[GGA-PBE] LaAlO3 (lanthanum aluminate) in I4/mcm, no. 140: average volume per atom = 11.2 Å³ per atom [experiment: LaAlO3 (Pm-3m): volume 11.08 Å³/atom (diffraction)]
[GGA-PBE] Mn20Mg3B6 in Fm-3m, no. 225: average volume per atom = 10.6 Å³ per atom
[MACE-MPA-0+D3(BJ) (machine-learned potential)] 2H-WSe2 in P63/mmc, -1.5% biaxial strain in the (0001) plane: average volume per atom = 20.1 Å³ per atom [experiment: unstrained WSe2 (P63/mmc): volume 20.15 Å³/atom (diffraction)]
[AM05] PbFCl-type CaFCl: average volume per atom = 17.1 Å³ per atom [experiment: volume 17.23 Å³/atom (diffraction)]